{"compound": "LaV2BiO6", "space_group": "#155", "method": "DFT-PBEsol", "volume [Å³/atom]": 11.6}
{"compound": "Ta2W3CN4", "space_group": "#187", "method": "DFT-PBEsol", "lowest optical phonon at the zone centre (negative if imaginary) [cm⁻¹]": 70.68}
{"compound": "ordered ZnS0.5Se0.5", "space_group": "#8", "system": "(100) biaxial strain, ε_∥ = +1%, ε_⊥ = 0", "method": "HSE06@PBE", "calculated smallest direct gap [eV]": 2.684}
{"compound": "CdHgMg2Se4", "space_group": "#25", "method": "HSE06@PBE", "calculated band gap [eV]": 1.76}
{"compound": "L12 Fe3Pd", "system": "spin-restricted", "method": "DFT-PBEsol", "remark": "doubtful", "energy relative to the ferromagnetic start [meV per Fe atom]": 215.6}
{"compound": "FeS", "space_group": "#62", "experimental value": "FeS (P-62c): volume = 15.11 Å³/atom (diffraction)", "method": "PET-OMat-S (machine-learned potential)", "volume [Å³/atom]": 13.7}
{"compound": "Ge3Si", "space_group": "P-3m1", "method": "DFT-PBE", "remark": "without LO-TO splitting", "highest zone-center phonon [cm-1]": 383}
{"compound": "NaLiNb2O6", "space_group": "#146", "method": "HSE06@PBE", "calculated band gap [eV]": 6.02}
{"compound": "Fe3SO6", "space_group": "#146", "method": "DFT-HSE06", "largest spin moment on one atom [μB]": 4.050}
{"compound": "Hf2SnSiO8", "space_group": "#44", "method": "PBE0@PBE", "calculated band gap [eV]": 5.16}
{"compound": "Rb2Au2Zr2PN3", "space_group": "Fmm2", "method": "DFT-PBE", "calculated band gap [eV]": 0.86}
{"compound": "AlB2-type HoB2", "system": "(0001) plane strained biaxially by -2%", "method": "MACE-MPA-0 (machine-learned potential)", "energy relative to the unstrained cell [meV/atom]": 12.43, "mean in-plane stress, positive in tension [GPa]": -8.701}
{"compound": "Ba3MgSn4O12", "space_group": "#25", "method": "rigid-ion Morse (force field)", "volume [Å³/atom]": 13.8}
{"compound": "VAsF", "space_group": "#65", "method": "DFT-PBEsol", "remark": "not the ground state", "volume [Å³/atom]": 15.0}
{"compound": "ordered Ga0.5Al0.5N", "space_group": "#156", "system": "(0001) biaxial strain, ε_∥ = +4.5%, ε_⊥ = 0", "method": "HSE06@PBE", "calculated band gap [eV]": 3.36}
{"compound": "Ge5Sn7", "space_group": "#156", "method": "DFT-r2SCAN", "volume [Å³/atom]": 30.0}
{"compound": "YGa2Al3N6", "space_group": "#156", "system": "(11-20) plane strained biaxially by +3%", "method": "GLLB-SC", "electron effective mass [m_e]": 0.25}
{"compound": "GeSb2Te4", "space_group": "I-4m2", "method": "SevenNet-0 (machine-learned potential)", "volume [Å³/atom]": 32.5}
{"compound": "Ca2SnZrO6", "space_group": "Fm-3m", "method": "DFT-PBEsol", "density [g/cm³]": 4.823}
{"compound": "ordered Sn0.25Si0.25Ge0.5", "space_group": "#156", "system": "(0001) plane strained biaxially by -1.6%", "method": "DFT (LDA)", "volume [Å³/atom]": 23.9}
{"compound": "Cu2InScO4", "space_group": "#164", "method": "revPBE", "remark": "doubtful", "hole mass (harmonic mean over directions) [m_e]": 1.996}
{"compound": "spinel MnV2O4", "experimental value": "ordered moment = 4.2 μB (for Mn, roughly, at 5 K, by neutron diffraction, on a powder)", "method": "DFT-r2SCAN", "largest spin moment on one atom [μB]": 4.355}
{"compound": "AlPb2TaO6", "space_group": "Fm-3m", "method": "DFT-PBEsol", "hole mass (harmonic mean over directions) [m_e]": 0.429}
{"compound": "TaNbO5", "space_group": "#6", "system": "(010) plane strained biaxially by -1.2%", "method": "SevenNet-0+D3(BJ) (machine-learned potential)", "energy relative to the unstrained cell [meV/atom]": 6.999, "mean in-plane stress, positive in tension [GPa]": -6.906}
{"compound": "LiBr2F", "space_group": "#123", "method": "PET-MAD-S 1.6 (machine-learned potential)", "formation energy [eV/atom]": -1.27}
{"compound": "Mg4Zn4S5Se3", "space_group": "R3m", "method": "DFT-PBEsol", "lattice constant a [Å]": 3.953, "lattice constant c [Å]": 78.22, "density [g/cm³]": 3.558, "mean distance to the nearest neighbour [Å]": 2.391, "shortest distance from S to its first shell of neighbours [Å]": 2.317, "longest distance from S to its first shell of neighbours [Å]": 2.449}
{"compound": "cubic BSb", "method": "DFT-r2SCAN", "volume [Å³/atom]": 18.2}
{"compound": "GeSi2O6", "space_group": "#21", "system": "(001) plane strained biaxially by +2.25%", "method": "HSE06@PBE", "calculated smallest direct gap [eV]": 6.417}
{"compound": "NbZr2O6", "space_group": "#139", "method": "DFT-PBEsol", "lattice constant a [Å]": 3.563, "lattice constant c [Å]": 15.00, "density [g/cm³]": 6.476, "mean distance to the nearest neighbour [Å]": 2.168, "shortest distance from Zr to its first shell of neighbours [Å]": 2.185, "longest distance from Zr to its first shell of neighbours [Å]": 2.190}
{"compound": "HfNbC2", "space_group": "#123", "method": "PET-OMat-S (machine-learned potential)", "shear modulus (Hill average) [GPa]": 178.0, "Young's modulus (Hill average) [GPa]": 434.2, "elastic constant C11 [GPa]": 488.5, "elastic constant C12 [GPa]": 169.8, "elastic constant C13 [GPa]": 112.0, "elastic constant C33 [GPa]": 555.4}
{"compound": "Zr2Ta3C5", "space_group": "#12", "system": "(001) plane strained biaxially by +0.75%", "method": "MACE-MPA-0 (machine-learned potential)", "volume [Å³/atom]": 12.0}
{"compound": "ordered Hf0.2Ti0.8N", "space_group": "#166", "system": "(0001) biaxial strain, ε_∥ = +2%, ε_⊥ = 0", "method": "PET-OMAD-S (machine-learned potential)", "energy relative to the unstrained cell [meV/atom]": 13.32, "mean in-plane stress, positive in tension [GPa]": 10.46}